Computed values

## In2SSe2 (P-3m1), -1% isotropic strain within the (0001) plane
r²SCAN+D3(BJ) results
volume per atom: 24.5 Å³/atom

## SnSi5Ge6 (Pmm2), -0.5% uniaxial deformation along [100]
PET-OMat-S (machine-learned potential) results
volume per atom: 23.0 Å³/atom

## WC-type NbN (P-6m2), +2% uniaxial strain along [1-100]
DFT (PBEsol) results
remark: without LO-TO splitting
highest phonon wavenumber at q = 0 (without LO–TO splitting): 539 cm-1

## Al2CrB6 (R-3m)
MACE-MPA-0 (machine-learned potential) results
formation energy from the elements: -0.14 eV/atom

## Li3As (P63/mmc), at the lattice parameters of Li3Sb
DFT (PBEsol) results
remark: doubtful
one-third of the trace of the high-frequency dielectric tensor: 8.110

## Ge2Bi2Te, two-dimensional (2D) nanosheet
DFT (PBEsol) results
formation energy from the elements: 0.33 eV/atom

## K5Cl4I (P4/mmm)
DFT (PBE) results
ρ: 2.215 g cm⁻³
average nearest-neighbor distance: 3.248 Å
lattice parameter a: 9.274 Å
lattice parameter c: 4.046 Å
mean first-shell distance ⟨R⟩ for the K site: 3.348 Å

## Ti2PtNiSn2 (R3m)
DFT (PBE) results
calculated lowest direct bandgap: 1.004 eV

## BP (P63/mmc)
DFT (PBE) results
remark: doubtful: it includes the strain energy of another functional's geometry
formation energy from the elements: -0.04 eV/atom
experiment: BP (phase not stated): formation enthalpy -27.6 kcal/mol (298 K, crystalline, fluorine bomb calorimetry)

## IrMoTi2 (Fm-3m)
PET-OMAD-S (machine-learned potential) results
min. optical phonon freq. at Γ (imag. as negative): 181.9 cm-1

## NbS2, two-dimensional (2D) nanosheet, in-plane uniaxial ε = +3%, ⊥ shortest lattice translation
DFT (PBE) results
average nearest-neighbor distance: 2.483 Å
separation of the outermost nuclei along the surface normal: 3.101 Å
minimum first-shell distance around S: 2.483 Å
first-shell S bond distance (max.): 2.507 Å
resulting in-plane strain in the transverse direction: -1.045 %

## InTe (R3m), +2.4% biaxial strain in the (0001) plane, other dimensions held
PBE+D3(BJ) results
mean in-plane stress (negative in compression): 1.512 GPa

## ZnCdSe2 (P3m1), (0001) biaxial strain, ε∥ = +1%, ε⊥ = 0
Stillinger-Weber (force field) results
strain energy: 2.410 meV/atom
mean in-plane stress (negative in compression): 1.510 GPa

## GaB3N2As2 (Pmm2)
DFT (PBEsol) results
remark: doubtful: the gap is so narrow that the bands may be crossed or inverted
calculated electronic band gap: 0.14 eV

## GeSi3 (P3m1), +1% biaxial strain in the (10-10) plane
GFN1-xTB (tight binding) results
volume per atom: 22.9 Å³/atom

## α-WB (I41/amd), -3% uniaxial deformation along [110]
SevenNet-0 (machine-learned potential) results
volume per atom: 10.5 Å³/atom
experiment: unstrained WB (I41/amd): volume 10.27 Å³/atom (diffraction)

## B2PN (P-4m2), -1.6% isotropic strain within the (001) plane
GFN1-xTB (tight binding) results
remark: doubtful
effective mass of electrons: 0.62 m0

## In2AsSb (P-4m2)
DFT (PBEsol) results
volume per atom: 31.4 Å³/atom

## GaZnFeCr (P4mm)
SevenNet-0 (machine-learned potential) results
min. optical phonon freq. at Γ (imag. as negative): 131.4 cm-1

## beta-SiC, -0.75% uniaxial deformation along [110]
HSE06 hybrid DFT results
calculated lowest direct bandgap: 5.684 eV
experiment: unstrained SiC (3C, F-43m): smallest direct gap 5.8 eV (X5v-X1c critical point transition, assigned with band calculation, reflectivity)

## Hf2MgO5 (Cmcm), -0.8% uniaxial deformation along [010]
r2SCAN meta-GGA results
strain energy: 0.546 meV/atom
uniaxial stress (+ tensile, − compressive): -1.760 GPa

## HfMnLa2O6 (P4/mmm), pressurized to 3 GPa
PBE+U results
magnetic moment per atom: 0.46 μB per atom

## NbCu2KSe4 (Ama2), pressurized to 4 GPa
DFT (PBE) results
volume per atom: 23.4 Å³/atom
experiment: NbCu2KSe4 (Ama2) at ambient pressure: volume 25.42 Å³/atom (diffraction)

## InGa5As5Sb (P3m1), +2.4% biaxial strain in the (0001) plane
DFT-LDA results
volume per atom: 24.8 Å³/atom